Computed values

| compound | space group | system | theory | Raman scattering efficiency of the strongest peak in the 120–400 cm⁻¹ range [10⁻⁹ per cm and steradian] | total Raman efficiency S_tot in the 120–400 cm⁻¹ window without LO lines [10⁻⁹ per cm and steradian] | integrated intensity of the strongest Raman peak between 120 and 400 cm⁻¹ relative to the whole spectrum [%] | highest zone-centre vibrational wavenumber excluding the longitudinal-optical (LO) shift [1/cm] | observed |
|---|---|---|---|---|---|---|---|---|
| CaV₂O₆ | P3̄, trigonal | window: 120 400 | r²SCAN | 349.3 | 1427.9 | 14 | 1021 | CaV2O6 (C2/m): highest zone-centre phonon = 958 cm⁻¹ (powder, Raman spectroscopy) |